DFT results

## tetragonal Zn$_{2}$SSe (P$\bar{4}$m2), neutral antisite zinc on the sulfur sublattice, 32 atoms per supercell, pure elements as reference
PBE+D3(BJ) results
remark: doubtful: it includes the strain energy of another functional's geometry
defect formation enthalpy ΔH$_{f}$: 5.0 eV

## hexagonal CdAg$_{3}$ (P6$_{3}$/mmc), (0001)-oriented surface, film thickness 4.8 Å
DFT (PBEsol) results
surface energy per unit area: 0.9 J/m2

## orthorhombic ZnCd$_{4}$S$_{3}$Se$_{2}$ (Imm2), (100)-oriented surface, film thickness 8.2 Å
optB86b-vdW results
remark: doubtful: it includes the strain energy of another functional's geometry
surface energy per unit area: 0.5 J/m2

## high-temperature clinoenstatite (MgSiO$_{3}$) (C2/c), nitrogen-for-oxygen substitution (3-fold site), dopant: N, 8.33%
DFT (PBEsol) results
lattice constant a: 10.16 Å
lattice parameter b: 8.808 Å
c-axis lattice parameter: 5.313 Å
⟨d$_{NN}$⟩ at the dopant site: 1.689 Å
ΔV$_{atom}$/V$_{atom}$: 1.358 %

## karrooite (Ti$_{2}$MgO$_{5}$) (Cmcm), (001)-oriented surface, film thickness 5.1 Å
DFT (PBEsol) results
conduction band minimum below the vacuum level: 3.4 eV

## rock-salt NbC (Fm-3m), (001) surface, 17.9 Å film
RPBE results
remark: doubtful: it includes the strain energy of another functional's geometry
surface energy per unit area: 1.2 J/m2
expt.: NbC (Fm-3m): mean surface energy 2.35 J/m²

## ThPd4Al8 (C2/m)
r2SCAN meta-GGA results
average DOS within approximately ±0.4 eV of the Fermi level: 0.318 states/eV per atom

## orthorhombic GaSBr (Pmmn), two-dimensional structure, 1 monolayer
HSE06@PBE results
conduction band minimum below the vacuum level: 4.7 eV

## trigonal BiBe$_{2}$I (P3m1), (11$\bar{2}$0)-oriented surface, film thickness 4.1 Å
r2SCAN meta-GGA results
remark: doubtful: it includes the strain energy of another functional's geometry
surface energy per unit area: 0.1 J/m2

## orthorhombic BeAuSb (Cmc2$_{1}$), neutral missing gold atom, 24 atoms per supercell, pure elements as reference
DFT (PBEsol) results
defect formation enthalpy ΔH$_{f}$: 0.1 eV

## trigonal Ge$_{2}$Sb$_{2}$Se$_{5}$ (P$\bar{3}$m1), two-dimensional structure, N = 2 layers
GLLB-SC results
computed min. direct gap: 0.502 eV

## TaSeSI$_{2}$, two-dimensional structure
r2SCAN meta-GGA results
conduction band minimum below the vacuum level: 3.6 eV

## Janus SnSSe, two-dimensional structure, N = 5 layers
PET-MAD-S 1.6+D3(BJ) (machine-learned potential) results
cleavage energy E$_{cl}$: 0.3 J/m2

## trigonal Zr$_{3}$HfSe$_{8}$ (P$\bar{3}$m1)
PET-OMAD-S+D3(BJ) (machine-learned potential) results
average volume per atom: 23 Å³ per atom

## BiSbO$_{2}$Br$_{2}$, two-dimensional structure
DFT-LDA results
remark: doubtful: it includes the strain energy of another functional's geometry
alloy formation energy referenced to the corresponding BiOBr and SbOBr sheets: -11.17 meV atom⁻¹

## trigonal In$_{9}$MgLa$_{2}$ (P$\bar{3}$m1), neutral lanthanum self-interstitial, 36 atoms per supercell, pure elements as reference
r2SCAN meta-GGA results
defect formation enthalpy ΔH$_{f}$: -1.9 eV

## FeB (Cmcm), (001) surface, 5.9 Å film
DFT (PBE) results
work function Φ: 4.8 eV
expt.: FeB (Pnma): work function 3.6 eV

## trigonal In$_{3}$PAsSb (P3m1)
DFT (PBEsol) results
heat of formation: -0.1 eV atom⁻¹

## orthorhombic Zn$_{3}$O$_{2}$S (Imm2), (100)-oriented surface, film thickness 6.9 Å
DFT (PBE) results
avg. NN distance r$_{NN}$: 1.990 Å
z$_{max}$ − z$_{min}$ of the slab's atomic positions: 6.187 Å
min. internuclear distance: 1.877 Å

## TiNbN2 (I41/amd), (001) surface, 4.3 Å film
DFT (PBEsol) results
average DOS within approximately ±0.2 eV of the Fermi level: 0.767 states/eV per atom

## rhombohedral InScN$_{2}$ (R3m)
DFT (PBEsol) results
mean electronic dielectric constant ε$_{∞}$: 7.093
directionally averaged long-wavelength refractive index: 2.663

## monoclinic WCd$_{2}$ZnN$_{4}$ (Pc)
DFT (PBE) results
remark: doubtful: it includes the strain energy of another functional's geometry
heat of formation: -0.1 eV atom⁻¹

## orthorhombic NiPd$_{2}$Co (Pmm2), iron-for-cobalt substitution, dopant: Fe, 12.5%
DFT (PBEsol) results
lattice constant a: 2.639 Å
lattice parameter b: 3.602 Å
c-axis lattice parameter: 5.348 Å
⟨d$_{NN}$⟩ (dopant site, 12-fold coordination): 2.601 Å
ΔV$_{atom}$/V$_{atom}$: 0.239 %

## trigonal PtK$_{2}$Si$_{2}$ (P$\bar{3}$m1), (11$\bar{2}$0)-oriented surface, film thickness 8.6 Å
DFT (PBEsol) results
remark: doubtful: the cells may differ in a second way, such as a distortion that only some of them made, so their differences needn't come from the stated change
computed E$_{gap}$: 0.0 eV

## hexagonal IrCo$_{3}$ (P6$_{3}$/mmc), (0001)-oriented surface, film thickness 4.1 Å
DFT (PBE) results
magnetic moment per atom: 1.5 Bohr magnetons per atom

## trigonal InGaSb$_{2}$ (P3m1), (11$\bar{2}$0)-oriented surface, film thickness 4.5 Å
DFT (PBE) results
avg. NN distance r$_{NN}$: 2.691 Å
z$_{max}$ − z$_{min}$ of the slab's atomic positions: 3.057 Å
min. internuclear distance: 2.646 Å

## InNb$_{2}$C MAX phase (P6$_{3}$/mmc), cadmium-for-indium substitution, dopant: Cd, 12.5%
r2SCAN meta-GGA results
average DOS within approximately ±0.4 eV of the Fermi level: 0.418 states/eV per atom

## trigonal CSi$_{2}$ (P3m1), (11$\bar{2}$0)-oriented surface, film thickness 4.8 Å
DFT (PBEsol) results
average DOS within approximately ±0.2 eV of the Fermi level: 0.372 states/eV per atom

## rhombohedral BiI$_{3}$ (R$\bar{3}$), two-dimensional structure, N = 2 layers
HSE06@PBE results
computed E$_{gap}$: 3.2 eV
expt.: BiI3 (6-layer polytype, R-3): band gap 2.8 eV (film, 1 layer, scanning tunnelling spectroscopy)

## tetragonal Sn$_{2}$In$_{2}$Au$_{5}$Ag$_{7}$ (I$\bar{4}$2m)
DFT-LDA results
heat of formation: -0.1 eV atom⁻¹

## WSe2 (P63/mmc), neutral Se vacancy, under -3% of biaxial strain in the (0001) plane, 24-atom cell, Se-rich
PBE+D3(BJ) results
defect formation enthalpy ΔH$_{f}$: 2.7 eV

## Cd2HgZnS2Se2 (Aem2)
DFT (PBEsol) results
heat of formation: -0.5 eV atom⁻¹